Q: What does DFT (PBEsol) give for orthorhombic InGaAlSb₃ [Imm2]?
A: The mean atomic volume is 30.8 Å^3/atom.

Task: estimate the DFT (PBE) result for Pb3SSeTe [Cm].
Answer: formation energy from the elements -0.47 eV atom⁻¹

Task: estimate the DFT (PBEsol) result for tetragonal LiTaO₃ (lithium tantalate) [P4/mbm].
Answer: mean atomic volume 11.3 Å^3/atom
Measurements on LiTaO3 (R3c) find a volume of 10.57 Å³/atom (293 K, diffraction).

Q: What does SevenNet-l3i5+D3(BJ) (machine-learned potential) give for In2AlN3 [Imm2] (-2.4% uniaxial strain along [001])?
A: The strain energy Es is 2.211 meV/atom and the stress along the uniaxial loading direction (positive for tension) is -2.099 GPa.

Task: estimate the DFT (PBE) result for monoclinic Mg₃ZnO₄ [C2/m] (+1% isotropic strain within the (001) plane).
Answer: calculated min. direct gap 3.310 eV

Task: estimate the HSE06+D3(BJ) result for trigonal Cd₂STe [P3m1].
Answer: calculated band gap Eg 0.90 eV

Q: What does HSE06@PBE give for tetragonal MgSnO₂ [P4mm] (P = 4 GPa)?
A: The calculated min. direct gap is 2.469 eV.

Q: What does DFT-LDA give for Li2NbBiO6 [R3]?
A: The Debye temperature derived from elastic moduli is 347.8 K.

Q: What does DFT (PBEsol) give for trigonal InAsO₄ (indium(III) arsenate) [P3₁21]?
A: The mean atomic volume is 14.9 Å^3/atom.

Q: What does GW (G₀W₀@PBE) give for GeS [R3m] (-1.5% biaxial strain in the (0001) plane) (remark: doubtful: the gap is so narrow that the bands may be crossed or inverted)?
A: The calculated band gap Eg is 0.07 eV.
Experiment gives unstrained GeS (phase not stated) a band gap of 1.65 eV (indirect, bulk).

Q: What does DFT (PBE) give for rhombohedral HfZrC₂ [R-3m] (-1.2% isotropic strain within the (0001) plane)?
A: The electronic density of states near the Fermi level (within about 0.2 eV) is 0.143 states/eV per atom.

Task: estimate the PBE+U result for Au2NiFeF7 [Imma].
Answer: formation energy from the elements -1.75 eV atom⁻¹

Q: What does LAK give for a two-dimensional structure of PtSe₂ (platinum diselenide) (-0.5% in-plane uniaxial strain perpendicular to the shortest lattice vector)?
A: The CBM depth below vacuum is 4.35 eV.

Q: What does MACE-MPA-0 (machine-learned potential) give for orthorhombic SiGe [Imm2] (constrained to the SiSn lattice)?
A: The Voigt–Reuss–Hill shear modulus is 24.29 GPa, the Young's modulus (Voigt–Reuss–Hill average) is 55.91 GPa, the νH is 0.151, the aggregate compressional wave velocity VP is 4.519 km s⁻¹, the shear sound speed (polycrystalline) is 2.898 km s⁻¹ and the Debye temperature derived from elastic moduli is 308.8 K.

Task: estimate the DFT (PBEsol) result for cubic Cs₂PdF₆ [Fm-3m] (ε = +2% along [111], all other strain components zero) (remark: doubtful).
Answer: directionally averaged hole effective mass (harmonic mean) 6.297 m_0

Task: estimate the DFT (PBE) result for rhombohedral Li₂ZrMoO₆ [R3] (sheared by +4.5% between the [11-20] and [0001] axes).
Answer: avg. NN distance rNN 1.931 angstrom, minimum first-shell distance around Li 1.994 angstrom and largest Li–ligand distance in the first coordination shell 2.232 angstrom